A (001)-oriented surface of La4YSe5 in #87 (thickness t = 6.0 Å) was studied in HSE, where its DOS within ~0.2 eV of EF equals 0.322 states/eV per atom.

A (010)-oriented surface of KRuPb2O6 in #14 (thickness t = 12.5 Å) was studied in HSE, where its DOS within ~0.2 eV of EF equals 0.115 states/eV per atom, its electron spin polarization in an energy window around EF equals -19.25 % and its maximum atom-resolved spin moment equals 1.437 Bohr magnetons.

A (001)-oriented surface of B1 NpS (thickness t = 5.4 Å) was studied in MVS, where its DOS within ~0.2 eV of EF equals 0.354 states/eV per atom, its electron spin polarization in an energy window around EF equals -14.46 % and its maximum atom-resolved spin moment equals 3.911 Bohr magnetons.

La3Pt2Ge4 in #12 was studied in HSE12s, where its DOS within ~0.2 eV of EF equals 0.384 states/eV per atom.

Within HSE, a (110)-oriented slab of Sn (approx. thickness 8 Å, Si instead of the outermost Sn) (remark: doubtful) is found to have a DOS within ~0.2 eV of EF of 0.391 states/eV per atom.

Within GGA-PBEsol, TiNb2Ru3 in #164 is found to have a DOS within ~0.2 eV of EF of 1.302 states/eV per atom.

Within r²SCAN, the (110) surface of Ti3S in Cmcm (9.4 Å film) is found to have a DOS within ~0.2 eV of EF of 0.748 states/eV per atom.

A (110)-oriented surface of Zr4ZnIn in #12 (thickness t = 7.2 Å) was studied in GGA-PBEsol, where its DOS within ~0.2 eV of EF equals 0.953 states/eV per atom.

LaRu2B2 in #70 was studied in HSE03, where its DOS within ~0.2 eV of EF equals 0.318 states/eV per atom.

Within DFT-LDA, a (010)-oriented surface of Mg2NiGa3 in #63 (thickness t = 12.7 Å) is found to have a DOS within ~0.2 eV of EF of 0.434 states/eV per atom.

UAsTe in #129 was studied in PBEsol+SOC, where its DOS within ~0.2 eV of EF equals 1.976 states/eV per atom, its maximum atom-resolved spin moment equals 1.725 Bohr magnetons and its magnitude of the largest atomic orbital magnetic moment equals 2.444 Bohr magnetons. In experiments on UAsTe (I4/mmm), the ordered moment is 1.59 μB (for U, at liquid helium temperature, by neutron diffraction).

HoNi2B2C in #139 was studied in r²SCAN, where its DOS within ~0.2 eV of EF equals 1.104 states/eV per atom, its electron spin polarization in an energy window around EF equals -64.83 % and its maximum atom-resolved spin moment equals 3.698 Bohr magnetons.

CaScCu2Ge2 in #164 was studied in DFT-LDA, where its DOS within ~0.2 eV of EF equals 0.419 states/eV per atom.

Within r²SCAN+SOC, a (100)-oriented surface of V2MoB4 in #71 (thickness t = 7.5 Å) is found to have a DOS within ~0.2 eV of EF of 0.463 states/eV per atom.

Within BEEF-vdW, the (10-10) surface of NiCu2Zn3 in P-3m1 (10.6 Å film) (remark: doubtful) is found to have a DOS within ~0.2 eV of EF of 0.376 states/eV per atom.

The (010) surface of La2AlSi in Amm2 (9.0 Å film) was studied in r²SCAN+SOC, where its DOS within ~0.2 eV of EF equals 0.970 states/eV per atom.

A (100)-oriented surface of RuRh3 in #139 (thickness t = 7.5 Å) was studied in GGA-PBEsol, where its DOS within ~0.2 eV of EF equals 1.753 states/eV per atom.

Within GGA-PBEsol, a (010)-oriented surface of La3Ni4Ga2 in #12 (thickness t = 4.2 Å) is found to have a DOS within ~0.2 eV of EF of 0.769 states/eV per atom.

Within r²SCAN, a (101) film of Hf3Si2 (about 8 Å thick, with Ti for the outermost Hf) is found to have a DOS within ~0.2 eV of EF of 0.781 states/eV per atom.

Within GGA-PBEsol, Ti2NbCN2 in #107 is found to have a DOS within ~0.2 eV of EF of 0.312 states/eV per atom, a Hill-averaged shear modulus GH of 199.7 GPa, a VRH-averaged elastic modulus E of 489.6 GPa, a C11 of 571.5 GPa, a C12 of 228.0 GPa and a C13 of 118.3 GPa.

Within GGA-PBEsol, Zr3Pt3ZnAl2 in Amm2 is found to have a DOS within ~0.2 eV of EF of 0.510 states/eV per atom, a Hill-averaged shear modulus GH of 49.88 GPa, a VRH-averaged elastic modulus E of 136.0 GPa, a polycrystalline Poisson's ratio ν (Hill average) of 0.363, a polycrystalline P-wave velocity of 4.713 km s⁻¹ and an aggregate shear-wave velocity VS of 2.187 km s⁻¹.

Within DFT-LDA, a (001)-oriented surface of Mn2Pt6Ni in #69 (thickness t = 5.8 Å) (remark: not the ground state) is found to have a DOS within ~0.2 eV of EF of 1.125 states/eV per atom, an electron spin polarization in an energy window around EF of 33.53 % and a maximum atom-resolved spin moment of 3.630 Bohr magnetons.

A (10-10)-oriented surface of V3W3Ge2 in #155 (thickness t = 7.9 Å) was studied in HSE, where its DOS within ~0.2 eV of EF equals 0.414 states/eV per atom.

A (100)-oriented surface of YTi2Ir2 in #139 (thickness t = 4.2 Å) was studied in MVS, where its DOS within ~0.2 eV of EF equals 1.140 states/eV per atom.